With WC, we obtain for a two-dimensional (2D) nanosheet of WTe<sub>2</sub> (+2% in-plane biaxial strain) a calculated E<sub>g</sub> (direct) of 1.005 eV.
Calculations on alpha-quartz-type AlPO<sub>4</sub> (at the lattice parameters of GaPO<sub>4</sub>) with HSE06@PBE yield a calculated E<sub>g</sub> (direct) of 7.752 eV.
With LDA, we obtain for ordered Mg<sub>0.125</sub>Zn<sub>0.875</sub>O (P3m1) (-2% (0001) biaxial strain) a calculated E<sub>g</sub> (direct) of 0.818 eV.
Calculations on SiO2 (Pccn) (+3% biaxial strain in the (100) plane, other dimensions held) with LDA yield a calculated E<sub>g</sub> (direct) of 5.153 eV. As measured, unstrained SiO2 (P42/mnm) has an optical gap of 8.75 eV (single crystal, 290 K, optical absorption threshold).
With HSE06@PBE, we obtain for antifluorite Na<sub>2</sub>O (+0.8% (110) biaxial strain) a calculated E<sub>g</sub> (direct) of 3.446 eV.
With r²SCAN+D3(BJ), we obtain for 2H-SnS<sub>2</sub> (-1% strain applied along the [1-100] axis) a calculated E<sub>g</sub> (direct) of 2.244 eV. Measurements on unstrained SnS2 (P-3m1) find a smallest direct gap of 2.88 eV (optical measurement).
Calculations on In<sub>3</sub>Ag<sub>5</sub>O<sub>4</sub> (Cm) with HSE06+D3(BJ)-ATM yield a calculated E<sub>g</sub> (direct) of 0.341 eV.
Calculations on Cs<sub>2</sub>CdPbBr<sub>6</sub> (Fm-3m) with MS2 yield a calculated E<sub>g</sub> (direct) of 2.838 eV.